{"compound": "Sc3CP", "space_group": "Cmcm", "system": "(110) surface, 10.0 Å film", "method": "PET-OMAD-S (machine-learned potential)", "surface energy σ [J/m2]": 1.72}
{"compound": "TiIrCoAl", "space_group": "P4mm", "method": "HSE03", "calculated electronic band gap [eV]": 0.00}
{"compound": "Hf₃MoC₃N", "space_group": "Amm2", "method": "DFT-PBEsol", "N(E) within ~0.4 eV of EF [states/eV per atom]": 0.319}
{"compound": "HfMo₂N₃ (101̄0)", "space_group": "P6₃22", "system": "8.7 Å film", "method": "r²SCAN+SOC", "N(E) within ~0.2 eV of EF [states/eV per atom]": 0.458}
{"compound": "YTaO₄", "space_group": "Pmn2₁", "method": "DFT-r2SCAN", "calculated lowest direct band-gap energy E_dir [eV]": 3.681, "measured": "YTaO4 (C2/c): band gap = 5.0 eV (transmittance)"}
{"compound": "Ag₂N₂C₂SO", "space_group": "Pm", "method": "r²SCAN+D3(BJ)", "cell volume per atom [Å^3/atom]": 16.4}
{"compound": "GeS", "system": "neutral V_{S} in a sheet, 32-atom cell, Ge-rich", "method": "optPBE-vdW", "remark": "doubtful: it includes the strain energy of another functional's geometry", "defect formation energy [eV]": 1.68}
{"compound": "ScMo₂Al₄", "space_group": "I4/mmm", "method": "DFT-PBEsol", "cell volume per atom [Å^3/atom]": 16.3}
{"compound": "CaHgBr₂ (112̄0)", "space_group": "R3̄m", "system": "10.4 Å film", "method": "MVS", "valence band maximum below the vacuum level [eV]": 4.91}
{"compound": "wolframite-type ScNbO₄ (110)", "system": "3.7 Å film", "method": "HSE12s", "remark": "doubtful: it includes the strain energy of another functional's geometry", "surface energy σ [J/m2]": 1.18}
{"compound": "AgInTe2", "space_group": "I-42d", "system": "Sc substituting for In, 1 in 8", "method": "SevenNet-0 (machine-learned potential)", "energy of substitution [eV]": -1.53}
{"compound": "Bi₂Ge₃O₉", "space_group": "P6₃/m", "method": "DSH", "calculated largest energy gap near the Fermi level [eV]": 5.651, "calculated E_LUMO − E_HOMO [eV]": 5.651}
{"compound": "SrPdF4", "space_group": "I4/mcm", "system": "K substituting for Sr, 1 in 4", "method": "r²SCAN+rVV10", "energy of substitution [eV]": 4.90}
{"compound": "ordered Ba₀.₇₅Ca₀.₂₅ZnSn", "space_group": "C2/m", "method": "DFT-PBEsol", "average distance between Ba and its 12 nearest neighbours [Å]": 3.580, "average distance between Ca and its 12 nearest neighbours [Å]": 3.467}
{"compound": "ordered In₀.₅Ga₀.₅AlO₃", "space_group": "R3̄", "system": "Ti_{In}, 1 in 4", "method": "PBEsol+SOC", "calculated largest energy gap near the Fermi level [eV]": 3.440, "calculated E_LUMO − E_HOMO [eV]": 0.000}
{"compound": "ZrCd₃ (111)", "space_group": "Pm3̄m", "system": "10.0 Å film", "method": "TM", "remark": "doubtful", "N(E) within ~0.2 eV of EF [states/eV per atom]": 0.844}
{"compound": "AuAg₄ (101̄1)", "space_group": "R3̄m", "system": "7.4 Å film", "method": "DFT-r2SCAN", "work function φ [eV]": 4.29}
{"compound": "Pt₂NiIn₄", "space_group": "R3̄m", "method": "DFT-PBEsol", "cell volume per atom [Å^3/atom]": 20.0}
{"compound": "In₃AsSb₂", "space_group": "P4̄m2", "system": "Mg_{In} (site 3 of 4), 1 in 12", "method": "vdW-DF-cx", "calculated E_LUMO − E_HOMO [eV]": 0.000}
{"compound": "HfZrFe2Cu", "space_group": "Cc", "method": "DFT-PBEsol", "cell volume per atom [Å^3/atom]": 14.9}
{"compound": "Pb₅Sn₂Se₇", "space_group": "C2/m", "system": "N_{Se} (site 4 of 4), 1 in 14", "method": "DFT (LDA)", "calculated E_LUMO − E_HOMO [eV]": 0.000}
{"compound": "Cu3PSe4", "space_group": "Pmn21", "method": "r²SCAN0", "calculated largest energy gap near the Fermi level [eV]": 2.307, "calculated E_LUMO − E_HOMO [eV]": 2.307, "measured": "band gap = 1.35 eV (optical band gap)"}
{"compound": "Sr2Pt3InGe4", "space_group": "P-4m2", "system": "neutral Sr vacancy, 30-atom cell, from the pure elements", "method": "AM05", "remark": "doubtful: it includes the strain energy of another functional's geometry", "defect formation energy [eV]": 4.04}
{"compound": "YPt₃As (100)", "space_group": "I4mm", "system": "6.0 Å film", "method": "HISS", "N(E) within ~0.2 eV of EF [states/eV per atom]": 0.342}
{"compound": "Li₂Mg₂BiAs", "space_group": "P4̄m2", "method": "PET-OMAD-S (machine-learned potential)", "elastic tensor component C44 [GPa]": 29.35, "ν_VRH": 0.211}
{"compound": "Nb2Mo2S7Se", "space_group": "Pm", "method": "DFT (LDA)", "N(E) within ~0.4 eV of EF [states/eV per atom]": 0.540}
{"compound": "Ga₃Al₃NAs₅", "space_group": "Pm", "system": "neutral V_{Al} (next to 2 N), 24-atom cell, from the pure elements", "method": "r²SCAN+SOC", "remark": "doubtful: it includes the strain energy of another functional's geometry", "defect formation energy [eV]": 3.24}
{"compound": "HfCuSn", "space_group": "I4/mmm", "system": "Sb_{Sn}, 1 in 10", "method": "DFT-r2SCAN", "N(E) within ~0.4 eV of EF [states/eV per atom]": 0.321}
{"compound": "CsFeGaF₆ (112̄0)", "space_group": "P312", "system": "5.4 Å film", "method": "HISS", "EA [eV]": 1.43}
{"compound": "LaRuZn", "system": "(10-10) film, about 12 Å thick (on the ordered crystal's own axes), with Pr for the outermost La", "method": "DFT-PBEsol", "spin polarization ratio near the Fermi energy [%]": 53.51}
{"compound": "In5AsSb4", "space_group": "Cm", "system": "(010) surface, 4.6 Å film", "method": "r²SCAN+D3(BJ)-ATM", "remark": "doubtful: it includes the strain energy of another functional's geometry", "surface energy σ [J/m2]": 0.46}
{"compound": "Ni4Ag3In3", "space_group": "P-3m1", "system": "neutral Ag vacancy (11-fold site), 30-atom cell, from the pure elements", "method": "TM", "remark": "doubtful: it includes the strain energy of another functional's geometry", "defect formation energy [eV]": 1.42}